* B2 Co3 Ni1 [Cmmm, no. 65], neutral nickel-on-cobalt antisite (site 3 of 3), 36-site supercell: DFT (PBEsol) avg. 1NN radial relaxation around the defect (+ outward, − inward) 0.001 Å, greatest distance moved by any host atom 0.038 Å
* Cu2 Ga1 O4 Sc1 [P-3m1, no. 164], zinc atom occupying a gallium lattice site, 1/4 substitution: r2SCAN+D3(BJ) ΔE_sub 1.61 eV
* dhcp aluminium: DFT (PBE) average volume per atom 16.5 Å³ per atom; vs lab value: Al (Fm-3m): volume 16.41 Å³/atom (diffraction)
* I2 S1 Sb2 Se1 [P2_1/m, no. 11], lead atom occupying an antimony lattice site (5-fold site), doped with 25% lead: PBE+D3(BJ) lattice parameter a 8.825 Å, unit-cell edge length b 4.032 Å, lattice parameter c 10.29 Å, average distance from the dopant site to its 5 nearest neighbors 3.116 Å, change in average atomic volume 2.274 %
* MgAl3 [Cmmm], neutral Al vacancy (next to 8 Al and 4 Mg), 32-atom cell, Mg-rich: PET-OMat-S (machine-learned potential) E_f 0.72 eV
* Al1 Cr1 Mn1 Sb1 [P2_1, no. 4], (001) surface plane, film 5.0 angstroms in thickness: DFT (PBE) near-Fermi-level density of states (DOS, window half-width ≈ 0.2 eV) 0.859 states/eV per atom, spin polarization P close to the Fermi level -16.30 %, maximum site-projected spin moment 3.253 Bohr magnetons
* In4 S1 Se2 Te1 [Cm, no. 8]: PET-OMAD-S+D3(BJ) (machine-learned potential) E_form -0.40 eV atom⁻¹
* Al2 C1 Hf4 N1 [P-3m1, no. 164], neutral hafnium vacancy (next to 3 N), relative to the pure elements, supercell of 32 atoms: DFT (PBEsol) E_f 3.51 eV
* ordered Bi2S1.5Te1.5 [C2/m, no. 12], 2D sheet, number of layers: 2: PBE+D3(BJ) mean distance to the closest neighbouring atom 2.870 Å, vertical height h between the lowest and highest atoms 17.11 Å, average layer spacing d_avg 9.757 Å
* Al2BAs3 [P3m1]: r2SCAN+D3(BJ) calculated largest spacing between adjacent energy levels near the Fermi level 0.657 eV, calculated energy separation between the highest filled and lowest empty states 0.657 eV
* GeS (germanium(II) sulfide) [R3m, no. 160]: HSE06 hybrid DFT calculated electronic band gap 0.43 eV; vs lab value: GeS (Pnma): band gap 1.7 eV (approximate value)
* Cu2 Ni1 Sn1 [P2_1/m, no. 11], (010) surface plane, film 8.6 angstroms in thickness: DFT (PBEsol) mean distance to the closest neighbouring atom 2.551 Å, vertical distance between the film's topmost and bottommost nuclei 6.873 Å, minimum interatomic distance 2.529 Å